First-principles data

Task: estimate the PBEsol result for hexagonal diamond Si [P63/mmc, #194].
Answer: a 3.827 Å, c-axis length 6.324 Å, mass per unit volume 2.325 g/cm3 and avg. NN distance r_NN 2.349 Å
Experiment gives Si (P63/mmc) a = 3.8, c = 6.28 Å (δ-Si, α-La type, decompressed from β-Si). Experiment gives Si (Fd-3m) a density of 2328 kg/m³ (300 K, n-type).

Q: What does PBEsol give for intermetallic Ir7Ni [C2/m, #12] (-1.2% biaxial strain in the (100) plane)?
A: The a is 9.362 Å, the cell parameter along the b axis is 5.311 Å, the c-axis length is 4.590 Å, the mass per unit volume is 21.63 g/cm3, the avg. NN distance r_NN is 2.641 Å and the min. Ir–1NN distance is 2.621 Å.

Q: What does PBEsol give for LaP5 [P21/m] (remark: doubtful: this method may have relaxed the cell to another structure than the given one)?
A: The a is 4.633 Å, the cell parameter along the b axis is 9.608 Å, the c-axis length is 5.635 Å, the mass per unit volume is 4.114 g/cm3, the avg. NN distance r_NN is 2.315 Å and the lattice parameter β (conventional cell) is 109.0 °.
Measurements on it find a = 4.885, b = 9.673, c = 5.577 Å (diffraction, on the paper's own axes).

Q: What does PBEsol give for Na4Cr4PAs3 [Pmm2, #25]?
A: The a is 4.039 Å, the cell parameter along the b axis is 8.080 Å, the c-axis length is 6.773 Å, the mass per unit volume is 4.174 g/cm3, the avg. NN distance r_NN is 2.596 Å and the min. Na–1NN distance is 3.027 Å.

Q: What does r²SCAN give for TiTaAl2 [C2/m] (+0.75% uniaxial strain along [010])?
A: The a is 11.86 Å, the cell parameter along the b axis is 4.025 Å, the c-axis length is 9.087 Å, the mass per unit volume is 7.215 g/cm3, the avg. NN distance r_NN is 2.813 Å and the min. Ta–1NN distance is 2.812 Å.

Q: What does r²SCAN give for the scandium aluminum nitride Sc3AlN4 [P-43m, #215]?
A: The a is 4.756 Å, the mass per unit volume is 3.362 g/cm3, the avg. NN distance r_NN is 2.002 Å, the min. Sc–1NN distance is 2.102 Å and the maximum first-shell Sc–neighbour separation r_max is 2.102 Å.

Task: estimate the PBE+U result for the cesium thulium iron oxide Cs3TmFe2O6 [Pnnm, #58].
Answer: a 7.599 Å, cell parameter along the b axis 10.64 Å and c-axis length 6.310 Å

Task: estimate the PBEsol result for HfSnGe2O8 [Cmm2, #35] (+1.5% biaxial strain in the (001) plane).
Answer: a 6.596 Å, cell parameter along the b axis 6.635 Å, c-axis length 6.069 Å, mass per unit volume 7.133 g/cm3, avg. NN distance r_NN 1.932 Å and min. Ge–1NN distance 1.897 Å

Task: estimate the PBE result for the cesium selenide Cs2Se [P63/mmc, #194].
Answer: a 6.067 Å, c-axis length 8.210 Å, mass per unit volume 4.376 g/cm3, avg. NN distance r_NN 3.688 Å, min. Se–1NN distance 3.503 Å and maximum first-shell Se–neighbour separation r_max 3.503 Å
In the lab, Cs2Se (phase not stated) shows a density of 4.39 g/cm³ (pycnometric).

Task: estimate the PBE result for the nickel indium silicide Ni4InSi [P-6m2, #187].
Answer: a 4.119 Å, c-axis length 5.124 Å, mass per unit volume 8.329 g/cm3 and avg. NN distance r_NN 2.397 Å

Q: What does rev-vdW-DF2 give for MoSeTe [P-6m2, #187] (+3.6% biaxial strain in the (0001) plane)?
A: The a is 3.539 Å, the c-axis length is 13.30 Å, the mass per unit volume is 6.964 g/cm3, the avg. NN distance r_NN is 2.665 Å, the min. Se–1NN distance is 2.598 Å and the maximum first-shell Se–neighbour separation r_max is 2.598 Å.

Task: estimate the PBE+U result for the barium yttrium chromium oxide BaYCr2O6 [P-1, #2].
Answer: a 5.544 Å, cell parameter along the b axis 5.570 Å and c-axis length 7.796 Å

Q: What does PBE give for BaAl2SnO6 [R32]?
A: The a is 5.411 Å, the c-axis length is 13.59 Å, the mass per unit volume is 5.871 g/cm3, the avg. NN distance r_NN is 2.015 Å, the min. Sn–1NN distance is 2.074 Å and the maximum first-shell Sn–neighbour separation r_max is 2.074 Å.

Task: estimate the PBE result for CSi3 [R3m, #160].
Answer: a 3.405 Å, c-axis length 17.76 Å, mass per unit volume 2.690 g/cm3, avg. NN distance r_NN 2.034 Å, min. Si–1NN distance 1.923 Å and maximum first-shell Si–neighbour separation r_max 2.353 Å

Q: What does LDA give for Ge2STe [Cm, #8] (-0.75% biaxial strain in the (100) plane)?
A: The a is 7.101 Å, the cell parameter along the b axis is 3.927 Å, the c-axis length is 6.707 Å, the mass per unit volume is 5.728 g/cm3, the avg. NN distance r_NN is 2.574 Å and the min. Ge–1NN distance is 2.485 Å.

Q: What does PBEsol give for the cadmium indium tin oxide Cd3In2SnO8 [Cm, #8] (+1.6% biaxial strain in the (010) plane)?
A: The a is 18.69 Å, the cell parameter along the b axis is 3.418 Å, the c-axis length is 6.383 Å, the mass per unit volume is 6.672 g/cm3, the avg. NN distance r_NN is 2.117 Å and the min. Cd–1NN distance is 2.140 Å.

Q: What does PBEsol give for Pb2SSe [R-3m]?
A: The a is 4.245 Å, the c-axis length is 20.79 Å, the mass per unit volume is 8.069 g/cm3 and the avg. NN distance r_NN is 2.982 Å.

Q: What does PBEsol give for intermetallic VAl [P-6m2, #187] (+4.5% biaxial strain in the (0001) plane)?
A: The a is 2.855 Å, the c-axis length is 4.290 Å, the mass per unit volume is 4.274 g/cm3, the avg. NN distance r_NN is 2.705 Å, the min. Al–1NN distance is 2.705 Å and the maximum first-shell Al–neighbour separation r_max is 2.855 Å.

Task: estimate the PBE result for PbI2 [P42/mnm].
Answer: a 7.696 Å, c-axis length 4.863 Å, mass per unit volume 5.316 g/cm3 and avg. NN distance r_NN 3.258 Å
In experiments on PbI2 (hexagonal (brucite type), P-3m1), the density is 6.16 g/cm³.

Task: estimate the PBE result for MnFeAs [P4/nmm] (+1.5% uniaxial strain along [110]).
Answer: a 3.752 Å, c-axis length 5.808 Å, mass per unit volume 7.546 g/cm3, avg. NN distance r_NN 2.404 Å, min. Mn–1NN distance 2.482 Å and maximum first-shell Mn–neighbour separation r_max 2.710 Å
In the lab, unstrained MnFeAs (Cu2Sb type, P4/nmm) shows a = 3.735, c = 6.035 Å.

Task: estimate the LDA result for monoclinic Ga2S3.
Answer: a 10.93 Å, cell parameter along the b axis 6.295 Å, c-axis length 6.937 Å, mass per unit volume 3.826 g/cm3, avg. NN distance r_NN 2.232 Å and lattice parameter β (conventional cell) 121.0 °
In experiments on Ga2S3 (Cc), a = 11.121, b = 6.409, c = 7.012 Å (powder, synchrotron X-ray diffraction, on the paper's own axes) and the density is 3.65 g/cm³ (298 K).

Q: What does PBEsol give for the yttrium scandium indium nitride Y2ScInN4 [P2/m, #10]?
A: The a is 5.744 Å, the cell parameter along the b axis is 3.345 Å, the c-axis length is 5.818 Å, the mass per unit volume is 6.241 g/cm3, the avg. NN distance r_NN is 2.329 Å and the lattice parameter β (conventional cell) is 110.5 °.

Task: estimate the r²SCAN result for the rubidium lutetium tin oxide RbLuSn2O6 [Amm2, #38] (at 1.5 GPa).
Answer: a 8.072 Å, cell parameter along the b axis 5.682 Å, c-axis length 5.803 Å, mass per unit volume 7.410 g/cm3, avg. NN distance r_NN 2.126 Å and average of the 20 shortest interatomic distances from the Rb site 3.213 Å

Q: What does r²SCAN give for AuAg2CuIn [R3m] (at 2 GPa)?
A: The a is 2.983 Å, the c-axis length is 33.40 Å, the mass per unit volume is 11.44 g/cm3, the avg. NN distance r_NN is 2.757 Å, the min. In–1NN distance is 2.732 Å and the maximum first-shell In–neighbour separation r_max is 2.983 Å.

Q: What does PBEsol give for the lithium titanium tungsten oxide LiTiWO5 [Amm2, #38] (+0.75% uniaxial strain along [001])?
A: The a is 10.09 Å, the cell parameter along the b axis is 3.772 Å, the c-axis length is 9.781 Å, the mass per unit volume is 5.686 g/cm3, the avg. NN distance r_NN is 1.877 Å and the min. O–1NN distance is 1.804 Å.

Q: What does PBEsol give for Ni8GeSi7 [Pm, #6] (+1% biaxial strain in the (100) plane)?
A: The a is 5.512 Å, the cell parameter along the b axis is 3.362 Å, the c-axis length is 10.45 Å, the mass per unit volume is 6.334 g/cm3, the avg. NN distance r_NN is 2.281 Å and the min. Ge–1NN distance is 2.332 Å.

Task: estimate the LDA result for the cerium oxide CeO2 [I41/amd, #141].
Answer: a 4.233 Å, c-axis length 11.62 Å, mass per unit volume 5.491 g/cm3, avg. NN distance r_NN 2.209 Å and smallest separation between any cerium atom and another atom 2.209 Å
In the lab, CeO2 (Fm-3m) shows a density of 7.3 g/cm³ (approximate).

Task: estimate the PBE result for the lanthanum neodymium oxide LaNdO3 [P3m1, #156] (+1% biaxial strain in the (0001) plane).
Answer: a 3.911 Å, c-axis length 6.085 Å, mass per unit volume 6.821 g/cm3, avg. NN distance r_NN 2.406 Å, min. O–1NN distance 2.325 Å and maximum first-shell O–neighbour separation r_max 2.762 Å

Q: What does r²SCAN+rVV10 give for ScPbPBr2 [P-6m2, #187]?
A: The a is 4.256 Å, the c-axis length is 11.62 Å, the mass per unit volume is 4.035 g/cm3, the avg. NN distance r_NN is 2.828 Å, the min. P–1NN distance is 2.457 Å and the maximum first-shell P–neighbour separation r_max is 2.457 Å.

Task: estimate the PBEsol result for YIn2Cu3O6 [C2/m] (+2.4% uniaxial strain along [001]).
Answer: a 5.841 Å, cell parameter along the b axis 10.07 Å, c-axis length 6.210 Å, mass per unit volume 5.897 g/cm3, avg. NN distance r_NN 1.926 Å and min. In–1NN distance 2.195 Å

Q: What does PBE give for intermetallic Co2Cu3 [R-3m, #166] (-0.5% biaxial strain in the (0001) plane)?
A: The a is 2.498 Å, the c-axis length is 31.81 Å, the mass per unit volume is 8.939 g/cm3, the avg. NN distance r_NN is 2.498 Å, the min. Cu–1NN distance is 2.498 Å and the maximum first-shell Cu–neighbour separation r_max is 2.584 Å.

Q: What does PBEsol give for Sn2S3Te [R-3m, #166] (-1% uniaxial strain along [11-20])?
A: The a is 7.732 Å, the c-axis length is 17.79 Å, the mass per unit volume is 5.024 g/cm3, the avg. NN distance r_NN is 2.636 Å, the min. S–1NN distance is 2.579 Å and the maximum first-shell S–neighbour separation r_max is 2.610 Å.